Simulation summary

revTPSS gives TlAsS2 (space group #14) a calculated lowest direct bandgap of 1.77 eV. In experiments on TlAsS2 (P21/c), the band gap is 2.25 eV (lorandite, single crystal, polarized optical spectroscopy). revPBE gives monoclinic CePO4 a calculated lowest direct bandgap of 0.28 eV. r²SCAN0 gives δ-CsSnI3 (lattice parameters and atomic positions from r2SCAN+rVV10) a calculated lowest direct bandgap of 3.58 eV. CAM-B3LYP gives delafossite AgInO2 (space group R-3m) (on the r2SCAN structure) a calculated lowest direct bandgap of 5.62 eV. As measured, it has a smallest direct gap of 3.0 eV (3-layer polytype, powder, diffuse reflectance). HISS gives Cd4As2Br3 (space group Pa-3) (on the r2SCAN+rVV10 structure) a calculated lowest direct bandgap of 2.20 eV. r²SCAN0 predicts that Bi2Ga4O9 (space group #55) has a calculated lowest direct bandgap of 5.40 eV. In experiments on Bi2Ga4O9 (Pbam), the band gap is 2.75 eV (powder). LDA predicts that BaGa4Se7 (space group #7) has a calculated lowest direct bandgap of 1.56 eV. Experiment gives BaGa4Se7 (Pc) a band gap of 2.73 eV. PBE0 predicts that CsYHgSe3 (space group #63) has a calculated lowest direct bandgap of 2.98 eV. Experiment gives it a band gap of 2.54 eV (single crystal, (001) face, single-crystal optical absorption). BLYP gives CdFe2O4 spinel ferrite a calculated lowest direct bandgap of 0.50 eV. Experimentally, CdFe2O4 (alloy, Fd-3m) has a smallest direct gap of 2.1 eV (film, 130 nm, optical absorption). an optimally tuned hybrid with spin-orbit coupling gives ScSI (space group #59) (lattice parameters and atomic positions from r2SCAN+rVV10) a calculated lowest direct bandgap of 3.57 eV. vdW-DF-cx gives K2B4O7 (space group #2) a calculated lowest direct bandgap of 5.13 eV. HSE06 gives HgIn2S4 (space group #227) a calculated lowest direct bandgap of 1.72 eV. When it is measured, the smallest direct gap is 1.75 eV (optical reflection).